Simulation summary

HSE06@PBE gives the (010) facet of tantala (space group Pmmn, orthorhombic) (19.5 Å thick) a VBM depth below vacuum of 6.81 eV.

DFT-r2SCAN predicts that the (11$\bar{2}$0) facet of norsethite BaMgC$_2$O$_6$ (space group R$\bar{3}$m, rhombohedral) (5.0 Å thick) has a VBM depth below vacuum of 6.80 eV.

WC gives the (010) facet of InGa$_3$As$_4$ (space group Cm, monoclinic) (10.4 Å thick) a VBM depth below vacuum of 5.06 eV.

DFT-PBEsol gives the (11$\bar{2}$0) facet of Ga$_5$As$_2$Sb$_3$ (space group R3m, rhombohedral) (4.3 Å thick) a VBM depth below vacuum of 4.95 eV.

PW91 predicts that the (10$\bar{1}$0) facet of wurtzite zinc telluride (3.8 Å thick) has a VBM depth below vacuum of 5.48 eV. In the lab, ZnTe (phase not stated) shows an ionisation energy of 5.76 eV (photothreshold).

DFT (LDA) gives a (001) surface slab of iron(II) disulfide (t ≈ 8 Å, outermost S atoms replaced with Se) a VBM depth below vacuum of 4.97 eV.

WC predicts that a 2D form of Sn$_4$MgCd$_3$O$_8$ (remark: doubtful) has a VBM depth below vacuum of 5.07 eV.

PBE+D4 gives the (001) surface of CsCNO (space group Pnma) (11.2 Å film) a VBM depth below vacuum of 5.62 eV.

DFT-HSE06 predicts that a (010) surface slab of vanadium(V) oxide (t ≈ 12 Å, outermost O atoms replaced with Se) has a VBM depth below vacuum of 6.69 eV.

DFT-PBE predicts that the (110) facet of gallium antimonide (8.6 Å thick) has a VBM depth below vacuum of 4.42 eV. As measured, it has an ionisation energy of 4.79 eV (single crystal, (110) face, 1x1 surface).

PBE+D3(BJ) gives a sheet of Bi2S3 (space group R-3m) (1 layer) a VBM depth below vacuum of 6.39 eV.

SCAN gives a (001) surface slab of silver(I) chloride (t ≈ 11 Å, outermost Ag atoms replaced with Li) a VBM depth below vacuum of 5.68 eV.

DFT (LDA) gives a 2D form of rhombohedral molybdenum disulphide (3-layer slab) (remark: doubtful) a VBM depth below vacuum of 5.25 eV. When MoS2 (2H monolayer, P63/mmc) is measured, the ionisation energy is 6.02 eV (monolayer, UPS).

DFT-PBEsol gives the (110) facet of rock-salt calcium selenide (8.3 Å thick) a VBM depth below vacuum of 4.48 eV.

DFT-PBE predicts that the (110) facet of gallium(III) phosphide (3.9 Å thick) has a VBM depth below vacuum of 5.65 eV. As measured, the (110) surface of GaP (F-43m) has an ionisation energy of 6.01 eV ((110) face).

WC predicts that the (10$\bar{1}$0) facet of Mg$_3$Zn$_2$CdTe$_6$ (space group P31m, trigonal) (20.1 Å thick) has a VBM depth below vacuum of 5.51 eV.

PBE+D3(BJ) predicts that the (11$\bar{2}$0) facet of MgHgZnTe$_3$ (space group P3m1, trigonal) (9.0 Å thick) has a VBM depth below vacuum of 5.31 eV.

r2SCAN+rVV10 gives a sheet of PbGeO2 (space group Pc) (2 layers) a VBM depth below vacuum of 4.75 eV.

rev-vdW-DF2 gives a 2D form of α-germanium monoselenide (space group Pnma, orthorhombic) (4-layer slab) a VBM depth below vacuum of 4.73 eV. When GeSe (orthorhombic layered, Pnma) is measured, the ionisation energy is 5.48 eV (XPS).

DFT-PBEsol predicts that the (100) facet of Ga$_2$AlSbAs$_2$ (space group Imm2, orthorhombic) (4.1 Å thick) has a VBM depth below vacuum of 5.00 eV.

HSEsol gives the (010) surface of marcasite-type FeP2 (space group Pnnm) (16.8 Å film) (remark: doubtful: the step to a band edge, which was taken from another method's bands, may not hold here) a VBM depth below vacuum of 5.86 eV.

HSE06@PBE gives the (11$\bar{2}$0) facet of CdZnSe$_2$ (space group R3m, rhombohedral) (6.3 Å thick) a VBM depth below vacuum of 6.30 eV.

DFT-HSE06 predicts that a 2D form of BiSb$_3$Se$_4$Te$_2$ has a VBM depth below vacuum of 6.00 eV.

HSE06@PBE predicts that a (0001) surface slab of silicon dioxide (t ≈ 7 Å, outermost O atoms replaced with Se) has a VBM depth below vacuum of 7.14 eV.

DFT-PBE gives the (11-20) surface of ZnGeN2 (space group R3m) (6.4 Å film) a VBM depth below vacuum of 5.60 eV.

vdW-DF-C09 gives the (010) facet of lanthanum yttrium oxide (space group P2$_1$/m, monoclinic) (5.6 Å thick) a VBM depth below vacuum of 3.74 eV.

HSE03 predicts that a (11$\bar{2}$0) surface slab of AlBN$_2$ (~7 Å slab cut parallel to the {110} planes of the cubic parent structure) has a VBM depth below vacuum of 5.50 eV.

PBE+D3 predicts that the (0001) facet of beta-silicon nitride (4.4 Å thick) has a VBM depth below vacuum of 5.82 eV.

DFT-PBE gives the (100) facet of rutile germania (space group P4$_2$/mnm, tetragonal) (8.9 Å thick) a VBM depth below vacuum of 8.28 eV.

DFT-r2SCAN predicts that the (100) facet of polar orthorhombic zirconium dioxide (10.6 Å thick) has a VBM depth below vacuum of 7.42 eV.

HSE06@PBE predicts that the (10-10) surface of wurtzite ZnO (space group P63mc) (5.6 Å film) has a VBM depth below vacuum of 7.36 eV. In the lab, it shows an ionisation energy of 7.82 eV ((10-10) face).

DFT-PBEsol predicts that the (010) facet of Ge$_2$STe (space group Cm, monoclinic) (12.1 Å thick) has a VBM depth below vacuum of 5.02 eV.